AsNa3S3 (P2_13) by r²SCAN+rVV10 => static dielectric constant 9.4
hexagonal Na3Sb by r²SCAN+rVV10 => static dielectric constant 12.3
CaCO3 (Ama2) by r²SCAN => static dielectric constant 7.8; vs experimental value: CaCO3 (calcite, R-3c): static permittivity = 8 (typical rounded value, at MHz to GHz)
Cs2F4Hg (I4/mmm) by r²SCAN => static dielectric constant 10.5
half-Heusler HfPtSn by r²SCAN => static dielectric constant 18.7
KNa2BeF5 (I4/mcm) by r²SCAN => static dielectric constant 6.6
NaAlP2S6 (Fdd2) by r²SCAN => static dielectric constant 7.0
Bi2Cl3KO2 (Cmcm) by r²SCAN => static dielectric constant 51.5
orthorhombic LaO4Ta by r²SCAN => static dielectric constant 47.8; vs experimental value: LaO4Ta (monoclinic P21/c): static permittivity = 21.2 (ceramic, 300 K, infrared reflectivity fit)
BaMgS2 (Cmc2_1) by r²SCAN+rVV10 => static dielectric constant 13.7
BiI4O12Tl (P2_12_12) by r²SCAN+rVV10 => static dielectric constant 19.4
LiBe2F5 (P21) by r²SCAN => static dielectric constant 3.8